First-principles data

| Compound | Symmetry | Case | Method | Remark | Highest Γ-point phonon frequency [cm-1] | observed |
|---|---|---|---|---|---|---|
| CsK2AsO4 | #121 | - | LDA | without LO-TO splitting | 756 | - |
| EuC2 | #139 | ε_biax = +1% in the (001) plane | PET-OMat-S (machine-learned potential) | without LO-TO splitting | 1750 | unstrained EuC2 (C2/c): highest zone-centre phonon = 1837 cm⁻¹ (powder, Raman) |
| Ga2Te5 | #87 | under uniaxial strain of +2.25% in the [100] direction, other dimensions fixed | PBEsol | without LO-TO splitting | 230 | - |
| PdZnAgCu | #99 | - | HSE06 | doubtful: it relaxed to a cell whose proportions differ from the given one's by over 8%; without LO-TO splitting | 196 | - |
| rock-salt CdS | Fm-3m | +1.5% uniaxial strain along [001] | HSE06 | without LO-TO splitting | 137 | CdS (F-43m): highest zone-centre phonon = 246 cm⁻¹ (film, 4.1 nm, 100 K, in situ resonant Raman) |
| 2H-MoTe2 | P63/mmc | +2.4% shear strain between [11-20] and [0001] | r2SCAN+rVV10 | without LO-TO splitting | 293 | unstrained MoTe2 (P63/mmc): highest zone-centre phonon = 290 cm⁻¹ (micro-Raman) |
| TiSnTaSe6 | P3m1 | +2% biaxial strain in the (10-10) plane | r2SCAN+D3(BJ) | without LO-TO splitting | 294 | - |
| CaBi2ZrO6 | #148 | - | PBEsol | without LO-TO splitting | 649 | - |
| CO2 | P42/mnm | - | PBEsol+D3 | without LO-TO splitting | 2365 | CO2 (alpha-CO2 (cubic), Pa-3): highest zone-centre phonon = 2344 cm⁻¹ (film, 65 K, infrared transmission spectroscopy) |
| half-Heusler VNiSb | - | P = 2.5 GPa | LDA | without LO-TO splitting | 247 | - |
| Rb3YCl6 | #148 | - | SevenNet-0 (machine-learned potential) | without LO-TO splitting | 247 | - |
| TiTaCd2 | #123 | - | HSE06 | doubtful: the cell isn't fully relaxed; without LO-TO splitting | 216 | - |